Q: What does mBEEF give for C$_4$H$_{16}$Cl$_6$N$_2$Pt (Immm, no. 71) (-0.8% uniaxial deformation along [100]) (remark: doubtful)?
A: The m$_e$* is 1.67 m0.

Q: What does DFT (r2SCAN) give for Ca$_3$Ni$_2$O$_5$ (Cmmm, no. 65)?
A: The crystal density is 4.520 g cm⁻³, the mean nearest-neighbor separation is 2.032 Å, the a is 3.735 Å, the unit-cell parameter b is 19.73 Å, the c-axis lattice parameter is 3.167 Å and the mean first-shell distance at the Ca site is 2.436 Å.

Task: estimate the DFT (r2SCAN) result for MnIrZn4 (C2/m) (+1.5% uniaxial strain along [100]).
Answer: a 9.155 Å, unit-cell parameter b 4.221 Å, c-axis lattice parameter 5.352 Å, crystal density 10.20 g cm⁻³, mean nearest-neighbor separation 2.504 Å and shortest Mn nearest-neighbour distance 2.676 Å

Q: What does r2SCAN+D3(BJ) give for WV$_2$S$_2$Se$_4$ (P3m1, no. 156) (+1.5% [11$\bar{2}$0]/[1$\bar{1}$00] shear strain)?
A: The largest single-site spin moment (m$_{max}$) is 1.089 μ_B, the strain-induced change in total energy is 0.872 meV per atom and the tangential stress is 0.919 GPa.

In experiments on C28H18N2O2 (P21/c), the optical gap is 1.7 eV (film, UV-vis absorption edge).
Task: estimate the HSE06+D3(BJ) result for C$_{28}$H$_{18}$N$_2$O$_2$ (P2$_1$/c, no. 14) (pressure: 3 GPa).
Answer: calculated electronic band gap 0.77 eV

Task: estimate the WC result for CdSc$_2$CSn (P4/mmm, no. 123).
Answer: mean atomic volume 18.1 Å³ per atom

Task: estimate the r2SCAN+D3(BJ)+SOC result for PdAu$_4$Ag$_3$ (I4/mmm, no. 139) ((001) plane strained biaxially by -1.2%).
Answer: D(E) averaged from about 0.2 eV below to about 0.2 eV above E$_F$ 0.272 states/eV per atom, strain-induced change in total energy 1.619 meV per atom and mean biaxial stress (tension positive) -1.562 GPa

Task: estimate the hybrid DFT (HSE06) result for Ti$_8$SnGeN$_4$O$_2$ (Imm2, no. 44) ((001) plane strained biaxially by -3.6%).
Answer: calculated electronic band gap 0.00 eV

Q: What does DFT (r2SCAN) give for TiHf$_2$NbO$_8$ (Cm, no. 8) (remark: doubtful: the average over energy may be far from the value at the Fermi level itself, and can even change the other way)?
A: The D(E) averaged from about 0.4 eV below to about 0.4 eV above E$_F$ is 0.550 states/eV per atom.

Task: estimate the GW (G₀W₀@PBEsol) result for xenon(IV) fluoride (XeF$_4$) (I4/m, no. 87) (pressure: 2 GPa).
Answer: calculated smallest direct gap 7.028 eV

Q: What does DFT (PBEsol) give for In$_2$Cu$_3$SnSb$_3$ (Cm, no. 8) (-1.5% uniaxial deformation along [010]) (remark: doubtful)?
A: The D(E) averaged from about 0.2 eV below to about 0.2 eV above E$_F$ is 0.448 states/eV per atom and the strain-induced change in total energy is 0.513 meV per atom.

Q: What does SCAN+rVV10 give for Sc$_2$S$_2$Se (Immm, no. 71) (+1.5% [001]/[100] shear strain)?
A: The strain-induced change in total energy is 0.712 meV per atom and the tangential stress is 0.573 GPa.

Q: What does DFT (r2SCAN) give for Ti$_4$SnSiC$_2$ (P$\bar{6}$m2, no. 187)?
A: The crystal density is 5.422 g cm⁻³, the mean nearest-neighbor separation is 2.298 Å, the a is 3.111 Å, the c-axis lattice parameter is 13.24 Å and the average Sn-site bond length (12 nearest neighbors) is 3.030 Å.

Task: estimate the hybrid DFT (HSE06) result for La$_3$YSc$_2$O$_9$ (P3m1, no. 156) (remark: doubtful).
Answer: reciprocal of the direction-averaged inverse hole effective mass 6.146 m0

Q: What does DFT (PBEsol) give for InGaSb$_2$ (P4/mmm, no. 123)?
A: The D(E) averaged from about 0.2 eV below to about 0.2 eV above E$_F$ is 0.558 states/eV per atom and the average Fermi velocity is 8.979 10⁵ m/s.

Q: What does r2SCAN+D3(BJ) give for LuTeF (P-1) (on the lattice of InTeF)?
A: The calculated electronic band gap is 2.22 eV.

Task: estimate the MACE-MPA-0 (machine-learned potential) result for LaLu$_2$NbO$_7$ (Cmcm, no. 63).
Answer: E$_f$ -3.51 eV/atom

Task: estimate the r2SCAN-L result for SnGaH$_5$ (Immm, no. 71).
Answer: D(E) averaged from about 0.2 eV below to about 0.2 eV above E$_F$ 0.163 states/eV per atom

Task: estimate the MACE-MPA-0 (machine-learned potential) result for MnPd$_3$Ni$_4$ (Immm, no. 71) (remark: without LO-TO splitting).
Answer: highest optical phonon frequency at Γ 231 cm⁻¹

Task: estimate the DFT (r2SCAN) result for SrNi$_2$Ga$_2$ (Fddd, no. 70).
Answer: crystal density 6.135 g cm⁻³, mean nearest-neighbor separation 2.522 Å, a 5.777 Å, unit-cell parameter b 10.39 Å, c-axis lattice parameter 12.42 Å and minimum nearest-neighbour distance for Ni 2.352 Å

Q: What does vdW-DF-cx give for MgCuSb (P6$_3$/mmc, no. 194)?
A: The E$_f$ is -0.06 eV/atom.

Task: estimate the DFT (r2SCAN) result for Fe$_6$B$_3$N$_2$ (R$\bar{3}$m, no. 166) (pressure: 6 GPa).
Answer: net spin moment 1.26 Bohr magnetons per atom

Measurements on KHF2 (I4/mcm) find a volume of 13.68 Å³/atom (diffraction).
Q: What does SevenNet-0 (machine-learned potential) give for potassium hydrogen fluoride (KHF$_2$) (R$\bar{3}$m, no. 166)?
A: The mean atomic volume is 17.9 Å³ per atom.

Task: estimate the M06-2X result for C2Cl4N3P (Cmcm).
Answer: calculated smallest direct gap 7.581 eV

Task: estimate the SevenNet-0+D3(BJ) (machine-learned potential) result for Ac$_2$SiBr$_2$ (P$\bar{3}$m1, no. 164).
Answer: lowest zone-center optical phonon frequency (negative if imaginary) 51.34 cm⁻¹

Experiment gives Mg2Cu (Fddd) a volume of 18.22 Å³/atom (diffraction).
Task: estimate the EAM (force field) result for Mg$_2$Cu (Fm$\bar{3}$m, no. 225).
Answer: mean atomic volume 22.5 Å³ per atom

Q: What does DFT (PBEsol) give for Ta7Ni (Pm-3)?
A: The lowest zone-center optical phonon frequency (negative if imaginary) is 84.33 cm⁻¹.

Task: estimate the optPBE-vdW result for Mg$_3$Ni$_2$PdGa$_3$ (P$\bar{6}$, no. 174) (remark: doubtful: it relaxed to a cell whose proportions differ from the given one's by over 8%).
Answer: D(E) averaged from about 0.2 eV below to about 0.2 eV above E$_F$ 0.455 states/eV per atom

Q: What does DFT (r2SCAN) give for LiCuPb$_2$Cl$_6$ (R3, no. 146)?
A: The calculated smallest direct gap is 2.620 eV.

Q: What does DFT (LDA) give for Al$_4$N$_2$AsSb (P3m1, no. 156)?
A: The D(E) averaged from about 0.2 eV below to about 0.2 eV above E$_F$ is 0.215 states/eV per atom.

Task: estimate the DFT (PBEsol) result for Na$_4$BaAs$_2$ (R$\bar{3}$m, no. 166) ((10$\bar{1}$0) plane strained biaxially by +1%).
Answer: reciprocal of the direction-averaged inverse hole effective mass 0.234 m0, strain-induced change in total energy 0.849 meV per atom and mean biaxial stress (tension positive) 0.537 GPa

In experiments on NpS (NaCl type, Fm-3m), the ordered moment is 0.9 μB (for Np).
Task: estimate the DFT (r2SCAN) result for neptunium monosulfide (NpS) (Pm$\bar{3}$m, no. 221).
Answer: D(E) averaged from about 0.2 eV below to about 0.2 eV above E$_F$ 1.633 states/eV per atom, average Fermi velocity 1.253 10⁵ m/s, spin polarisation of the electronic states near the Fermi level 94.00 % and largest single-site spin moment (m$_{max}$) 4.501 μ_B